crystal & symmetry & case & functional & remark & room-temperature resistivity [uOhm cm] & measured \\
\hline
ZrHf$_2$Ru$_3$ & P4/mmm & - & r2SCAN meta-GGA & - & 6.2 & - \\
WC-type niobium mononitride & - & -3% biaxial strain in the (10-10) plane, other dimensions held & DFT (PBEsol) & - & 19.0 & unstrained NbN (phase not stated): resistivity 78 μΩ cm \\
LuAuGe & P63mc & -2% uniaxial strain along [1-100] & DFT (PBEsol) & doubtful & 71.5 & unstrained LuAuGe (P63mc): resistivity 90 μΩ cm (polycrystal, 300 K) \\
Sc3RhAl3Si2 & P-62m & - & r2SCAN meta-GGA & - & 41.0 & - \\